compound, symmetry, system, experiment, method, calculated VBM–CBM gap [eV]
Cs₂Hg₃S₄ (cesium mercury sulfide), Ibam, geometry optimized at the r²SCAN+rVV10 level, band gap = 2.81 eV (direct), G0W0@HSE06, 3.52
RbBa₂P₅O₁₅, Pc, with r2SCAN cell and atomic positions, -, B3LYP, 7.42
ZnWO4, P2/c, on the r2SCAN structure, -, DD-RSH-CAM with spin-orbit coupling, 5.48
cubic BaZrO3, Pm-3m, -, band gap = 5.3 eV (cubic perovskite), HSEsol, 4.69
tetragonal Ru₂Ge₃, -, with r2SCAN cell and atomic positions, "band gap = 0.34 eV (tetragonal high-temperature phase, high-temperature phase, gap derived from resistivity, resistivity vs temperature)", HISS, 0.90
Na₂O (sodium oxide), Fm3̄m, -, -, r2SCANh, 3.41
chalcopyrite AgAlSe₂, -, with r2SCAN cell and atomic positions, band gap = 2.55 eV, an optimally tuned hybrid with spin-orbit coupling, 2.89
orthorhombic I, -, -, band gap = 1.3 eV, HSEsol, 1.81